intermetallic U₂Ti (space group P6/mmm) was studied in PET-MAD-S 1.6 (machine-learned potential), where its volume equals 18.5 Å³/atom.
high-temperature barium metasilicate (at 1.5 GPa) was studied in r²SCAN, where its volume equals 15.7 Å³/atom.
Within rVV10, C₄Br₄S₃ (space group P1̄) (+1.5% biaxial strain parallel to (010)) is found to have a volume of 22.7 Å³/atom.
Within MEAM (force field), CsCl-type NiMn (-1% axial strain in the [001] direction) is found to have a volume of 11.7 Å³/atom. Experiment gives unstrained NiMn (Pm-3m) a volume of 13.23 Å³/atom (diffraction).
Cu4In3Bi (space group Cm) was studied in GGA-PBEsol, where its volume equals 18.8 Å³/atom.
Within BEEF-vdW, intermetallic TaW₂Al (space group Fm3̄m) is found to have a volume of 16.4 Å³/atom.
Co2Pt2PdMn2Ni (space group C2/m) was studied in r²SCAN, where its volume equals 13.6 Å³/atom.
Within r²SCAN, intermetallic Ru₇Al (space group Fm3̄m) is found to have a volume of 13.6 Å³/atom.
Within PET-OMat-S (machine-learned potential), triiron boride (Fe₃B) (space group Pnma) (-1% biaxial strain parallel to (010)) is found to have a volume of 9.6 Å³/atom.
Within LDA, Mg₃Cd₃Se₄Te₂ (space group P3m1) is found to have a volume of 28.1 Å³/atom.
Within r²SCAN, intermetallic Hf₆Zn₄InPb (space group I4/mmm) (+3% biaxial strain parallel to (001)) is found to have a volume of 19.6 Å³/atom.
Within PBEsol+D3, Ba3SiS4O (space group R3m) is found to have a volume of 26.8 Å³/atom.
Within rev-vdW-DF2, TiPtS2Te2 (space group P2/m) is found to have a volume of 22.9 Å³/atom.
Within r²SCAN, tetragonal dichromium boride (-1% biaxial strain parallel to (001)) is found to have a volume of 9.1 Å³/atom. In experiments on unstrained Cr2B (I4/mcm), the volume is 9.67 Å³/atom (diffraction).
Sr2Ca2AsBiO (space group I4mm) was studied in PET-OMat-S+D3(BJ) (machine-learned potential), where its volume equals 26.2 Å³/atom.
molybdenum diphosphide (MoP₂) (space group Cmc2₁) was studied in r²SCAN, where its volume equals 14.8 Å³/atom.
stannite copper zinc germanium selenide (+1% axial strain in the [110] direction) was studied in HSE, where its volume equals 22.2 Å³/atom. In experiments on unstrained Cu2ZnGeSe4 (I-42m), the volume is 21.73 Å³/atom (diffraction).
YP (space group Cmcm) was studied in HSE, where its volume equals 22.2 Å³/atom. In experiments on YP (Fm-3m), the volume is 22.57 Å³/atom (diffraction).
Within BEEF-vdW, intermetallic Au₇Pt (space group I4/mmm) is found to have a volume of 18.2 Å³/atom.
CaAg6Ge2 (space group P4/mmm) (+2% biaxial strain in the (001) plane) was studied in SOGGA, where its volume equals 18.5 Å³/atom.
Within r²SCAN, the lanthanum iron aluminum oxide La₂FeAlO₆ (space group C2/m) is found to have a volume of 11.5 Å³/atom.
intermetallic CrFePt₆ (space group P4/mmm) was studied in rMS-RPBEl, where its volume equals 14.5 Å³/atom.
Fe4C2AsSe (space group P-6m2) was studied in HSE (remark: doubtful: it relaxed to a cell whose proportions differ from the given one's by over 8%), where its volume equals 12.5 Å³/atom.
Within rev-vdW-DF2, PbSiC₂ (space group Pmm2) is found to have a volume of 15.7 Å³/atom.